Q: What does PET-OMat-S (machine-learned potential) give for Co2RhTa (space group P4/mmm) (remark: without LO-TO splitting)?
A: The highest zone-center phonon is 246 cm⁻¹.

Q: What does rev-vdW-DF2 give for PbSnCO (space group P3m1) (remark: without LO-TO splitting)?
A: The highest zone-center phonon is 562 cm⁻¹.

Task: estimate the PET-OMat-S (machine-learned potential) result for Hf3Ge3N8 (space group R3) (remark: without LO-TO splitting).
Answer: highest zone-center phonon 820 cm⁻¹

Task: estimate the PET-OMat-S+D3(BJ) (machine-learned potential) result for Sb2Se2Te (space group R3m) (biaxial ε_∥ = +1%, (0001) plane) (remark: without LO-TO splitting).
Answer: highest zone-center phonon 185 cm⁻¹

Task: estimate the r2SCAN meta-GGA result for an isolated sheet of plumbous oxide (remark: without LO-TO splitting).
Answer: highest zone-center phonon 536 cm⁻¹

Task: estimate the DFT (PBEsol) result for BCuS2 (space group I-42d) (+2.4% (001) biaxial strain, out-of-plane dimension fixed) (remark: without LO-TO splitting).
Answer: highest zone-center phonon 624 cm⁻¹

Q: What does SevenNet-0 (machine-learned potential) give for HfO6SnSr2 (space group Fm-3m) (remark: without LO-TO splitting)?
A: The highest zone-center phonon is 791 cm⁻¹.

Q: What does PET-OMat-S (machine-learned potential) give for Ti2Ta2Ru5Ni (space group P4mm) (remark: without LO-TO splitting)?
A: The highest zone-center phonon is 276 cm⁻¹.

Task: estimate the GFN1-xTB (tight binding) result for Al2PAs (space group R3m) (remark: without LO-TO splitting).
Answer: highest zone-center phonon 393 cm⁻¹

Task: estimate the MACE-MPA-0 (machine-learned potential) result for hcp copper (biaxial ε_∥ = +1%, (11-20) plane) (remark: without LO-TO splitting).
Answer: highest zone-center phonon 226 cm⁻¹

Q: What does DFT (PBEsol) give for hexagonal diamond elemental silicon (space group P6_3/mmc) (remark: without LO-TO splitting)?
A: The highest zone-center phonon is 503 cm⁻¹.
When it is measured, the highest zone-centre phonon is 516 cm⁻¹ (4-layer polytype, powder, Raman at room temperature).

Q: What does GFN1-xTB (tight binding) give for Bi5SbTe6 (space group P3m1) (remark: without LO-TO splitting)?
A: The highest zone-center phonon is 196 cm⁻¹.

Q: What does MACE-MPA-0 (machine-learned potential) give for CeLu2O6Y (space group R32) (remark: without LO-TO splitting)?
A: The highest zone-center phonon is 610 cm⁻¹.

Task: estimate the DFT (PBE) result for Si2GeSn (space group Pmm2) (+1% biaxial strain in the (001) plane) (remark: without LO-TO splitting).
Answer: highest zone-center phonon 422 cm⁻¹

Q: What does GFN1-xTB (tight binding) give for ordered W0.5Mo0.5SSe (space group P-6m2) (+3% (0001) biaxial strain, out-of-plane dimension fixed) (remark: doubtful: it relaxed to a cell whose proportions differ from the given one's by over 8%; without LO-TO splitting)?
A: The highest zone-center phonon is 381 cm⁻¹.

Q: What does PET-OMat-S (machine-learned potential) give for Ge7Pb (space group Pmm2) (remark: without LO-TO splitting)?
A: The highest zone-center phonon is 264 cm⁻¹.

Task: estimate the DFT-LDA result for GeTe2Zn (space group R-3m) (remark: without LO-TO splitting).
Answer: highest zone-center phonon 167 cm⁻¹

Q: What does DFT (PBEsol) give for LiO3Cl (space group Pnma) (remark: without LO-TO splitting)?
A: The highest zone-center phonon is 965 cm⁻¹.

Task: estimate the DFT (PBEsol) result for ordered MgS0.5Se0.5 (space group P-4m2) (remark: without LO-TO splitting).
Answer: highest zone-center phonon 326 cm⁻¹

Q: What does PET-OMat-S (machine-learned potential) give for Ti2RuFeO6 (space group R3) (remark: without LO-TO splitting)?
A: The highest zone-center phonon is 632 cm⁻¹.

Task: estimate the MACE-MPA-0 (machine-learned potential) result for GeN2Tl (space group P6_3/mmc) (remark: without LO-TO splitting).
Answer: highest zone-center phonon 762 cm⁻¹

Task: estimate the PET-OMat-S (machine-learned potential) result for Mo2N3Ti (space group P6_3/mmc) (remark: without LO-TO splitting).
Answer: highest zone-center phonon 562 cm⁻¹

Task: estimate the EAM (force field) result for Al2Co (space group I4/mmm) (remark: without LO-TO splitting).
Answer: highest zone-center phonon 286 cm⁻¹

Q: What does non-SCC DFTB (tight binding) give for 4H-carborundum (biaxial ε_∥ = +1.5%, (0001) plane) (remark: without LO-TO splitting)?
A: The highest zone-center phonon is 776 cm⁻¹.
Measurements on unstrained SiC (3-layer polytype, F-43m) find a highest zone-centre phonon of 795 cm⁻¹ (Raman).